Computed values

| Formula | Symmetry | System | Functional | Remark | Result | measured |
|---|---|---|---|---|---|---|
| fluorite cadmium fluoride | Fm-3m | - | GW (G0W0 from PBE) | - | computed smallest direct gap 6.154 eV | smallest direct gap 8.4 eV |
| ordered SrSe0.8Te0.2 | Immm | - | r²SCAN | - | computed smallest direct gap 2.578 eV | - |
| KGaO2 (potassium metagallate) | P63/mmc | - | r2SCAN+D3(BJ)-ATM | - | computed smallest direct gap 4.247 eV | - |
| Pb4Se2STe | Cm | +1% uniaxial strain along [001] | HISS+SOC | doubtful: the k-points may have missed a band edge, or a crossing of bands | computed smallest direct gap 0.748 eV | - |
| LaSeO3H | P21/m | - | r²SCAN | - | computed smallest direct gap 3.289 eV | - |
| ordered Sc0.5In0.5N | P3m1 | [1-100] axis strained uniaxially by -3% | AM05 | - | computed smallest direct gap 1.406 eV | - |
| ZnIn2SnAs4 | I-42m | in the ZnIn2SnP4 lattice | HSE06 | - | computed smallest direct gap 1.062 eV | - |
| SnMgSe2 | P63mc | - | LDA | - | computed smallest direct gap 1.463 eV | - |
| AgGaSe2O8 | C2/m | -3% equibiaxial strain in (001), other strain components zero | r²SCAN | doubtful: two programs disagree under PBEsol | computed smallest direct gap 2.066 eV | - |
| SbSeCl | R3m | - | HSE06+D3(BJ) | - | computed smallest direct gap 1.467 eV | - |
| In2Ga3P2As3 | Imm2 | +2% equibiaxial strain in (001), other strain components zero | HSE06 | - | computed smallest direct gap 0.854 eV; energy relative to the unstrained cell 9.119 meV/atom; mean in-plane stress, positive in tension 2.913 GPa | - |
| RbNaAg2Se2 | P-3m1 | on the lattice of KNaAg2Se2 | PBEsol | doubtful: the gap is so narrow that the bands may be crossed or inverted | computed smallest direct gap 0.028 eV | - |
| Cd2Mg2SeTe3 | P3m1 | - | HSE06 | - | computed smallest direct gap 2.028 eV | - |
| KMgBi | P4/nmm | pressurized to 8 GPa | GLLB-SC | - | computed smallest direct gap 2.556 eV | KMgBi (P4/nmm) at ambient pressure: band gap 0.02 eV (single crystal, 5.2 K, scanning tunnelling spectroscopy) |
| CsGaS2 | R-3m | - | r²SCAN | - | computed smallest direct gap 2.235 eV | - |
| CsKZn2P2 | P-3m1 | - | HSE06 | - | computed smallest direct gap 1.513 eV | - |
| CuPt-type GaAs0.5Sb0.5 | - | +3% (0001) biaxial strain | TASK | - | computed smallest direct gap 0.167 eV | unstrained GaAs0.5Sb0.5 (alloy, F-43m): band gap 0.81 eV |
| Ga7AlSb8 | R3m | - | r²SCAN | - | computed smallest direct gap 0.484 eV | - |
| LiIrSe2 | R-3m | on the lattice of LiIrS2 | BEEF-vdW | - | computed smallest direct gap 0.903 eV | - |
| AgAuN4Te2 | P-1 | [010] axis strained uniaxially by -0.75% | HISS | - | computed smallest direct gap 1.238 eV | - |
| CdHg2S3 | Imm2 | - | HISS | - | computed smallest direct gap 1.331 eV | - |
| TlIn3H4Se4 | P1 | in the TlIn3H4S4 lattice | rVV10 | - | computed smallest direct gap 1.389 eV | - |
| Mg2HfTiO6 | R3 | [0001] axis strained uniaxially by -1.5% | HSE06 | - | computed smallest direct gap 5.522 eV | - |
| ordered Sc0.25Al0.75N | R3m | +1.5% equibiaxial strain in (0001), other strain components zero | HSEsol | - | computed smallest direct gap 4.359 eV | - |
| AlS (aluminum monosulfide) | Pnnm | - | HSE06 | - | computed smallest direct gap 2.809 eV | - |
| SnTiSi2O7 | C2 | - | HSE06 | - | computed smallest direct gap 2.735 eV | - |
| HfZrSnSe6 | P312 | - | r2SCAN+D3(BJ) | - | computed smallest direct gap 0.517 eV | - |
| Li4MgN2 | R-3m | - | MS1 | - | computed smallest direct gap 0.482 eV | - |
| HfO2 | P42/nmc | -1.2% biaxial strain in the (001) plane | BEEF-vdW | - | computed smallest direct gap 4.895 eV | unstrained HfO2 (phase not stated): smallest direct gap 5.9 eV |
| Sr3SSe2 | P-3m1 | - | M05 | - | computed smallest direct gap 4.912 eV | - |
| zincblende zinc sulphide | F-43m | -2% (110) biaxial strain | HSE06 | - | computed smallest direct gap 3.402 eV | unstrained ZnS (cubic, F-43m): band gap 3.8 eV (single crystal) |
| MgCd2Te3 | Cmc21 | -2.25% strain along [001], no Poisson relaxation | r2SCAN+D3(BJ) | - | computed smallest direct gap 1.997 eV | - |